GaAl2P3 (P3m1), (0001) biaxial strain, ε = -0.8%; GW (G0W0@PBE); calculated Eg^dir: 3.173 eV
Cd2ZnSeTe2 (Imm2), +3% biaxial strain in the (100) plane; HSE06@PBE; calculated Eg^dir: 0.922 eV
BaSrHf2O6 (P4/mmm), +1% uniaxial strain along [001]; PBE0@PBE; calculated Eg^dir: 6.375 eV
BaPbSn2O6 (P4/mmm), [110] axis strained uniaxially by +0.8%; vdW-DF-cx; calculated Eg^dir: 1.754 eV
In2GaAl5N8 (P3m1); HSE06@PBE; calculated Eg^dir: 2.013 eV
Al2PSb (R3m), -1.6% biaxial strain in the (0001) plane; HSE06; calculated Eg^dir: 1.179 eV
PbCdSn2S4 (C2/m), -2.25% biaxial strain in the (100) plane; PBE; calculated Eg^dir: 0.506 eV
hexagonal CsCdBr3; HSE06@PBE; calculated Eg^dir: 4.056 eV; vs measured: optical gap 4.1 eV (experimental value quoted from earlier work)
CsAu2Cl3 (Cmcm); rev-vdW-DF2 (remark: doubtful: it relaxed to a cell whose proportions differ from the given one's by over 8%); calculated Eg^dir: 1.529 eV
HfZrSe4 (I-4m2), [001] axis strained uniaxially by -1.5%; PBE (remark: doubtful: the gap is so narrow that the bands may be crossed or inverted); calculated Eg^dir: 0.302 eV
InGaO3 (C2/m); WC; calculated Eg^dir: 1.380 eV; vs measured: band gap 3.3 eV (β-Ga2O3 type, approximate)
GeSi2N4 (P2_1/m), (001) biaxial strain, ε = +1.6%; LDA; calculated Eg^dir: 3.566 eV
β-Si3N4 (P63/m); r2SCAN; calculated Eg^dir: 5.240 eV; vs measured: Si3N4 (cubic spinel, Fd-3m): band gap 4.8 eV (powder, soft X-ray absorption and emission spectroscopy)
B20 RuSi, (001) biaxial strain, ε = -2.25%; GW (G0W0@PBEsol) (remark: doubtful: the step to a band edge, which was taken from another method's bands, may not hold here); calculated Eg^dir: 0.429 eV; vs measured: unstrained RuSi (P213): band gap 0.26 eV (electrical transport)
GaN, [1-100] axis strained uniaxially by +2.4%; PBEsol; calculated Eg^dir: 1.758 eV; vs measured: unstrained GaN (2H, P63mc): band gap 3.4 eV
w-BN (P63mc), -1% uniaxial strain along [1-100]; r2SCAN; calculated Eg^dir: 9.066 eV; vs measured: BN (hexagonal (h-BN), P63/mmc): smallest direct gap 6.45 eV (film, doped, 300 K, photocurrent excitation spectroscopy)
fluorite-type RuO2; WC; calculated Eg^dir: 1.008 eV
B20 RuGe (P2_13), +1.5% (001) biaxial strain, out-of-plane dimension fixed; AM05 (remark: doubtful: the gap is so narrow that the bands may be crossed or inverted); calculated Eg^dir: 0.216 eV; vs measured: unstrained RuGe (B20 cubic, P213): band gap 0.15 eV (ceramic, electrical resistivity)
LaPb2TaO6 (R-3); HSE06@PBE; calculated Eg^dir: 4.054 eV
Li2HfWO6 (R3); optB86b-vdW; calculated Eg^dir: 3.039 eV
In2SbP (P-4m2), on the lattice of In2AsP; PBE+D3(BJ) (remark: doubtful: the gap is so narrow that the bands may be crossed or inverted); calculated Eg^dir: 0.069 eV
HfSn3O8 (C222), -2.25% (001) biaxial strain, out-of-plane dimension fixed; r2SCAN; calculated Eg^dir: 3.637 eV
MgZnO2 (P3m1), P = 10 GPa; r2SCAN; calculated Eg^dir: 2.483 eV; vs measured: MgZnO2 (alloy, P63mc): band gap 4.5 eV (film)
hexagonal HgO, [1-100] axis strained uniaxially by +0.75%; PBE+D3(BJ) (remark: doubtful); calculated Eg^dir: 1.307 eV
MgO; AM05; calculated Eg^dir: 4.369 eV; vs measured: band gap 7.7 eV (direct, optical)
ZrSnS4 (P3m1), on the lattice of TiSnS4; LDA; calculated Eg^dir: 1.206 eV
HfSi3O8 (P2/m); HSE06@PBE; calculated Eg^dir: 3.654 eV
monoclinic NaOH (P2_1/m); GW (G0W0@PBE); calculated Eg^dir: 5.656 eV
Pb2HfTiO6 (P4/mmm); PBE; calculated Eg^dir: 1.685 eV
cubic SrTiO3, (001) biaxial strain, ε = -1.6%; HSE06; calculated Eg^dir: 3.661 eV; vs measured: unstrained SrTiO3 (cubic perovskite, Pm-3m): smallest direct gap 3.75 eV (Γ-Γ)
La2YLuO6 (Pm); LDA; calculated Eg^dir: 4.067 eV
PbWO5 (Pmn2_1), P = 6 GPa; PBEsol; calculated Eg^dir: 1.477 eV